{"compound": "CuTiS2", "space_group": "P-3m1", "method": "LDA (VWN)", "density of states within about 0.2 eV of the Fermi energy [states/eV per atom]": 0.607, "average v_F [10⁵ m/s]": 3.483}
{"compound": "CuNiAl2", "space_group": "Fm-3m", "method": "PBEsol", "remark": "without LO-TO splitting", "highest optical phonon frequency at Γ [1/cm]": 318}
{"compound": "HfAg2In", "space_group": "Fm-3m, #225", "method": "PET-OMAD-S (machine-learned potential)", "remark": "without LO-TO splitting", "highest optical phonon frequency at Γ [1/cm]": 141}
{"compound": "potassium tetrafluorobromate(III)", "space_group": "I4/mcm, #140", "method": "LAK", "theoretical VBM–CBM gap [eV]": 3.82}
{"compound": "θ-TaN", "space_group": "P-6m2", "system": "+0.75% uniaxial strain along [1-100]", "method": "AM05+SOC", "density of states within about 0.2 eV of the Fermi energy [states/eV per atom]": 0.027}
{"compound": "palladinite (palladium(II) oxide)", "system": "at 15 GPa", "method": "PET-OMAD-S (machine-learned potential)", "VRH shear modulus G [GPa]": 29.03, "modulus of elasticity (Hill average) [GPa]": 83.64, "c11 [GPa]": 276.4, "c12 [GPa]": 154.9, "c13 [GPa]": 255.2, "c33 [GPa]": 465.6}
{"compound": "Ti2CuAg", "space_group": "P4/mmm", "method": "r2SCAN", "E_f [eV atom⁻¹]": 0.04}
{"compound": "BeMgZnTe3", "space_group": "P3m1", "method": "PBEsol", "remark": "without LO-TO splitting", "highest optical phonon frequency at Γ [1/cm]": 469}
{"compound": "lanthanum scandate", "space_group": "P-6m2, #187", "system": "at 6 GPa", "method": "vdW-DF-C09", "volume per atom [Å³ per atom]": 17.6, "observed": "LaScO3 (Pnma) at ambient pressure: volume = 13.31 Å³/atom (diffraction)"}
{"compound": "WVC2", "space_group": "P-3m1", "method": "MACE-MPA-0 (machine-learned potential)", "E_f [eV atom⁻¹]": -0.17}
{"compound": "half-Heusler TiNiSn", "space_group": "F-43m", "system": "at 2.5 GPa", "method": "PBE", "m_e* [m₀]": 0.77, "observed": "TiNiSn (half-Heusler, F-43m): electron mass = 1.9 m_e (polycrystal, 1.3e+19 carriers per cm³, 298 K, density-of-states, derived from Seebeck coefficient and carrier density, minor Ti6Sn5 and Sn phases, Seebeck and Hall)"}
{"compound": "InB3P4", "space_group": "I-42m, #121", "method": "LDA", "direction-averaged hole mass m_h (harmonic mean) [m₀]": 0.253, "VRH shear modulus G [GPa]": 98.54, "modulus of elasticity (Hill average) [GPa]": 237.9, "c11 [GPa]": 237.0, "c12 [GPa]": 84.36}